Formula & Space group & System & Method & Remark & Result & experiment \\
\hline
SrMo$_{2}$O$_{4}$ & I4$_{1}$/amd, no. 141 & double counting: following, bands: r2scan, kelvin: 600 & r2SCAN+DMFT at 600 K & - & magnetic ions' share of the states at the poorer edge of the gap by DMFT, taken as 0 if there is no gap or a wide band sets it 82 % & - \\
half-Heusler NbRuSb & F-43m & (110) surface & r2SCAN meta-GGA & - & work function 4.2 eV & - \\
Cu$_{3}$NbO$_{4}$ & I-42m, no. 121 & - & r2SCAN meta-GGA & - & formation energy -1.4 eV/atom & - \\
LaTe3 & Cmcm & - & optB86b-vdW & - & net magnetic moment 0.0 μB/atom & - \\
BeTe & F-43m & - & SCAN & - & formation energy -0.4 eV/atom & - \\
LiMnAlF6 & P-31c & - & r2SCAN+rVV10 & - & calculated least direct gap 4.62 eV & - \\
NiZr2Te4 & Cm & - & HSE06 hybrid DFT & - & calculated band gap 0.0 eV & - \\
FeCo$_{5}$Ga$_{2}$ (113) surface & P4/mmm, no. 123 & - & r2SCAN meta-GGA & - & surface energy 2.3 J/m2 & - \\
Zr$_{5}$N$_{4}$ (310) surface & I4/m, no. 87 & - & r2SCAN meta-GGA & - & work function 2.7 eV & - \\
Li$_{5}$Ni$_{5}$Sn$_{2}$O$_{12}$ & C2, no. 5 & - & r2SCAN+U & - & formation energy -1.7 eV/atom & - \\
Gd$_{3}$YO$_{6}$ & Ia-3, no. 206 & - & HSE06 hybrid DFT & - & largest atomic moment 6.87 μB; magnetisation 0.00 T; lead of parallel spins over the best other order -3 meV per magnetic atom & - \\
ThMoSi$_{2}$ & Cmcm, no. 63 & - & r2SCAN meta-GGA & - & net magnetic moment 0.0 μB/atom & - \\
Li$_{2}$MnSi$_{2}$O$_{6}$ & Fdd2, no. 43 & - & r2SCAN+U & - & net magnetic moment 0.0 μB/atom & - \\
K$_{2}$P & R-3m, no. 166 & - & HSE06 hybrid DFT & - & calculated least direct gap 0.80 eV & - \\
Y2PtSn & P4/mmm & - & r2SCAN+rVV10 & - & density 8.61 g/cm³; cohesive energy 5.55 eV/atom; states at Fermi level 0.407 per eV per atom & - \\
LaGaSe$_{2}$ & Pm, no. 6 & - & r2SCAN+rVV10 & - & volume 25 Å³/atom & - \\
MgGa & I4$_{1}$/a, no. 88 & - & DFT (PBEsol) & - & formation energy -0.2 eV/atom & formation enthalpy = -26 kJ/mol (referred to solid Mg and solid Ga) \\
Co$_{4}$GaGe$_{3}$ & R3, no. 146 & - & r2SCAN meta-GGA & - & largest atomic moment 0.89 μB; magnetisation 0.36 T; size of the spin polarisation at Fermi level 100 %; lead of parallel spins over the best other order 15 meV per magnetic atom & - \\
Ba9Y2Si6O24 & R-3 & - & r2SCAN+rVV10 & - & shear modulus 50 GPa; Young's modulus 125 GPa & - \\
FeB-type HfSi & Pnma, no. 62 & - & r2SCAN meta-GGA & - & formation energy -0.9 eV/atom & formation enthalpy = -142 kJ/mol (298 K) \\
GeAs2Te4 & R-3m & no spin & r2SCAN+rVV10 & - & bulk modulus 40 GPa & - \\
Tl2Ni(H2P2O7)2·2H2O & P-1 & - & r2SCAN+U+rVV10 & - & volume 11 Å³/atom & - \\
Li$_{3}$PaS$_{4}$ & P2/c, no. 13 & - & DD-r2SCANH with spin-orbit coupling & - & excess of the least direct gap over the band gap by DD-r2SCANH 0.03 eV & - \\
monticellite (CaMgSiO4) & Pnma & - & the RPA on formation and cohesion (on r2SCAN's orbitals) & - & cohesive energy by the RPA 5.73 eV per atom; formation energy by the RPA -3.27 eV per atom & formation enthalpy = -2261.9 kJ/mol (298 K) \\
orthorhombic BaBr$_{2}$ & Pnma, no. 62 & - & r2SCAN+rVV10 & - & bulk modulus 31 GPa & bulk modulus = 38.6 GPa \\
BaSr2MgSi2O8 & P-3m1 & - & r2SCAN meta-GGA & - & density 4.71 g/cm³; energy above competing phases -16 meV/atom; cohesive energy 6.08 eV/atom & - \\
TeSe & P3$_{1}$21, no. 152 & - & diffusion Monte Carlo on cohesion (with LDA's fixed nodes) & - & cohesive energy by diffusion Monte Carlo 2.434 eV per atom & - \\
Rb$_{2}$SrBe$_{2}$H$_{8}$ & R-3m, no. 166 & - & the RPA on a reaction (on r2SCAN's orbitals, with some energies from r2SCAN) & from its rivals & mean energy to give off all its H2 by the RPA 1.41 eV per molecule & - \\
epsilon-Ag$_{3}$Sn & Pmmn, no. 59 & - & r2SCAN meta-GGA & - & volume 19 Å³/atom & volume = 18.49 Å³/atom (diffraction) \\
ZnSiBi$_{2}$ (102) surface & I-42d, no. 122 & - & r2SCAN+rVV10 & - & surface energy 0.6 J/m2 & - \\
CoHf2N2 & I4/mmm & - & r2SCAN meta-GGA & - & volume 12 Å³/atom & - \\
CaTh3N4 & Pm-3m & - & r2SCAN+rVV10 & - & mean linear thermal expansion at 300 K in the full quasi-harmonic approximation by r2SCAN 6.8 10⁻⁶/K; share of the positive part of the expansion at 300 K that modes with a negative Grüneisen parameter cancel, by r2SCAN 1 % & - \\